Task: estimate the HSE06 result for Mn₂Co₄SiGe (P4/mmm).
Answer: incompressibility 174 GPa

Q: What does PBEsol give for HgGeS (Pmn2₁)?
A: The incompressibility is 22 GPa.

Task: estimate the Stillinger-Weber (force field) result for Cd₅Hg₂Se₂Te₅ (R3m).
Answer: incompressibility 45 GPa

Task: estimate the PET-OMat-S (machine-learned potential) result for NiAgAl₅ (R3m).
Answer: incompressibility 90 GPa

Q: What does optPBE-vdW give for CO2 (P42/mnm)?
A: The incompressibility is 10 GPa.
Experimentally, CO2 (Pa-3) has a bulk modulus of 8 GPa (from measured speeds of sound).

Task: estimate the LDA result for BaCdO2 (P4/mmm).
Answer: incompressibility 104 GPa

Q: What does r2SCAN give for Y₄Co₄Ga (C2/m)?
A: The incompressibility is 87 GPa.

Q: What does r2SCAN give for Mg₄Pt₂PdZn (R3̄m)?
A: The incompressibility is 105 GPa.

Q: What does PET-OMat-S (machine-learned potential) give for GaBP₂ (R3m)?
A: The incompressibility is 104 GPa.

Q: What does MACE-MPA-0 (machine-learned potential) give for FeNi6 (R-3m)?
A: The incompressibility is 200 GPa.

Q: What does PET-MAD-S 1.6 (machine-learned potential) give for Zr₃VC₂P₂ (P3̄m1)?
A: The incompressibility is 171 GPa.

Task: estimate the PET-OMat-S (machine-learned potential) result for Ti₂NbCrC₃ (Cm).
Answer: incompressibility 204 GPa

Task: estimate the PBEsol result for Ba₂SrHgO₄ (P2/m).
Answer: incompressibility 61 GPa

Task: estimate the optPBE-vdW result for SrLiAs (P6₃/mmc).
Answer: incompressibility 41 GPa

Task: estimate the PET-OMat-S (machine-learned potential) result for Cs₂FeSe₂ (Ibam).
Answer: incompressibility 15 GPa

Task: estimate the BEEF-vdW result for CsClF (I4/mmm).
Answer: incompressibility 16 GPa

Q: What does MACE-MPA-0 (machine-learned potential) give for Au₈Zn₂In (C2/m)?
A: The incompressibility is 109 GPa.

Q: What does PET-MAD-S 1.6 (machine-learned potential) give for MgHgSeTe (Pmm2)?
A: The incompressibility is 42 GPa.

Q: What does SevenNet-0 (machine-learned potential) give for BeMnS2 (I-42d)?
A: The incompressibility is 76 GPa.

Task: estimate the PBEsol result for ScV2B6 (P63/mmc).
Answer: incompressibility 261 GPa

Task: estimate the PET-OMat-S (machine-learned potential) result for Ti2MnIr2PdGa2 (P-4m2).
Answer: incompressibility 192 GPa

Q: What does PBEsol give for Cs₅AgO₂Te (P4/mmm)?
A: The incompressibility is 20 GPa.

Task: estimate the HSE12 result for CsRb₃Gd₄S₈ (R3̄m).
Answer: incompressibility 44 GPa

Q: What does r2SCAN+D3(BJ) give for TePCl (P3m1) (on the lattice of TeAsCl)?
A: The incompressibility is 20 GPa.